| crystal | symmetry | case | lab value | theory | volume [Å³ per atom] |
|---|---|---|---|---|---|
| MgZnSeTe | Cc | - | - | PET-MAD-S 1.6 (machine-learned potential) | 28 |
| cubic ReO3 | Pm-3m | at a pressure of 3 GPa | ReO3 (Pm-3m) at ambient pressure: volume = 13.02 Å³/atom (diffraction) | DFT (r2SCAN) | 13 |
| Ga3BP4 | R3m | - | - | DFT (r2SCAN) | 18 |
| GaVO4 | I-4 | at a pressure of 6 GPa | - | DFT (PBEsol) | 13 |